Formula & Symmetry & Case & Method & Result & measured \\
\hline
V2MoFe & Fm-3m & (110) surface, 6.2 Å film & HSE06 hybrid DFT & E_vac − E_F 4.79 eV & - \\
HfNb2Al2 & P4/mbm & Ge_Al, substituted fraction x = 1/12 & r2SCAN meta-GGA & lattice parameter a 7.176 angstrom; cell parameter along the c axis 3.450 angstrom; average nearest-neighbor distance at the 9-coordinate dopant site 2.712 angstrom; lattice volume change on a per-atom basis -0.396 % & - \\
CaYNi4Si4 & Cmmm & - & r2SCAN+rVV10 & average DOS within approximately ±0.4 eV of the Fermi level 0.596 states/eV per atom & - \\
Ti2Ni & Fmmm & - & MACE-MPA-0 (machine-learned potential) & cell volume per atom 14.8 Å³ per atom & Ti2Ni (Fd-3m): volume = 14.94 Å³/atom (diffraction) \\